DFT results

Compound  Symmetry  System  observed  Functional  Result
CaMnPb  P4/nmm, No. 129  same cell size and shape as CaMnSn  -  LAK  total magnetic moment per atom 1.5 μB per atom
D022 TiAl3  -  -  -  rSCAN  electronic DOS in a window of about ±0.2 eV centered on the Fermi energy 0.386 states/eV per atom; mean Fermi velocity ⟨v_F⟩ 5.159 10⁵ m/s
Ga4TeSeS2  P3m1, No. 156  under biaxial strain of +1.6% in the (0001) plane  -  GW (G0W0 from PBE)  calculated E_gap 1.2 eV
Au2CuIn  P3m1  -  -  PBEsol  density ρ 13.74 g/cm3; avg. NN distance r_NN 2.755 Å; lattice constant a 2.966 Å; unit cell dimension c 27.23 Å; mean distance d_avg of the 12 nearest atoms from the Au site 2.890 Å
Al2NP  P3m1, No. 156  +1.5% (0001) biaxial strain, out-of-plane dimension fixed  -  HSE06+D3(BJ)  calculated lowest direct band-gap energy E_dir 0.279 eV
Rb2K3Cl5  C2/m, No. 12  under biaxial strain of +1.2% in the (010) plane  -  SevenNet-0 (machine-learned potential)  strain energy per atom 0.620 meV atom⁻¹; mean in-plane stress (negative in compression) 0.266 GPa
Ta2NbSi6  C222, No. 21  under biaxial strain of +2.4% in the (001) plane  -  PBEsol  electronic DOS in a window of about ±0.2 eV centered on the Fermi energy 0.357 states/eV per atom
NiPt  P-6m2, No. 187  uniaxial strain ε = +1.2% along [0001]  unstrained Ni0.5Pt0.5 (alloy, Fm-3m): ordered moment = 0.28 μB (for Ni, magnetic diffuse neutron scattering)  vdW-DF-C09  electronic DOS in a window of about ±0.2 eV centered on the Fermi energy 1.788 states/eV per atom; mean Fermi velocity ⟨v_F⟩ 2.430 10⁵ m/s; spin polarisation in the vicinity of the Fermi level -75.86 %; largest local spin magnetic moment μ_spin 0.800 μ_B; uniaxial normal stress (compression negative) 3.790 GPa